{"compound": "Al6CuCo", "space_group": "P-6m2", "system": "at 2.5 GPa", "method": "GGA-PBE", "calculated E_gap [eV]": 0.00}
{"compound": "HfCdSb2", "space_group": "P3m1", "method": "GGA-PBE", "calculated E_gap [eV]": 0.17}
{"compound": "LuTaO4 (lutetium tantalate)", "space_group": "P-4m2", "method": "GGA-PBEsol", "calculated E_gap [eV]": 2.03}
{"compound": "ε-iron monosilicide", "space_group": "P213", "system": "-1.6% uniaxial strain along [111]", "measured": "unstrained FeSi (B20, P213): band gap 0.05 eV (at low temperature, approximate)", "method": "GGA-PBEsol", "remark": "doubtful: the gap is so narrow that the bands may be crossed or inverted", "calculated E_gap [eV]": 0.11}
{"compound": "ZrSc2As2S2", "space_group": "Pmmm", "system": "+3% biaxial strain in the (010) plane", "method": "rSCAN", "calculated E_gap [eV]": 0.00}
{"compound": "BiSbTe3", "space_group": "R3m", "method": "PBE+D3(BJ)", "remark": "doubtful: the gap is so narrow that the bands may be crossed or inverted", "calculated E_gap [eV]": 0.10}
{"compound": "ordered AlAs0.8Sb0.2", "space_group": "I-4m2", "system": "+1% biaxial strain in the (001) plane", "method": "GGA-PBEsol", "calculated E_gap [eV]": 1.05}
{"compound": "MoReNa2O6", "space_group": "R-3", "system": "+2.4% shear strain between [1-100] and [0001]", "method": "r²SCAN+rVV10", "calculated E_gap [eV]": 0.00}
{"compound": "Mo3Nb2", "space_group": "C2/m", "system": "+2% uniaxial strain along [100]", "method": "r²SCAN+D3(BJ)", "calculated E_gap [eV]": 0.00}
{"compound": "Sn3Al2Cd3C2", "space_group": "P-6m2", "system": "at 3 GPa", "method": "r²SCAN+D3(BJ)", "calculated E_gap [eV]": 0.00}
{"compound": "TiZrBa2O6", "space_group": "Fm-3m", "system": "+2% uniaxial strain along [001]", "measured": "unstrained TiZrBa2O6 (alloy, Pm-3m): band gap 3.3 eV (diffuse reflectance)", "method": "GW (G0W0 from PBE)", "calculated E_gap [eV]": 3.78}
{"compound": "AlBN2", "system": "sheet", "method": "RPBE+D3", "calculated E_gap [eV]": 3.29}
{"compound": "Pt2Co3Fe5", "space_group": "P4/mmm", "system": "-3% biaxial strain in the (001) plane", "method": "PW91", "calculated E_gap [eV]": 0.00}
{"compound": "InGaAl2O6", "space_group": "R3", "system": "+3% uniaxial strain along [11-20]", "method": "LDA", "calculated E_gap [eV]": 2.81}
{"compound": "InScYN3", "space_group": "I4mm", "system": "+2% biaxial strain in the (100) plane", "method": "rev-vdW-DF2", "calculated E_gap [eV]": 0.59}
{"compound": "InB3N4", "space_group": "P-6m2", "method": "LDA", "calculated E_gap [eV]": 0.00}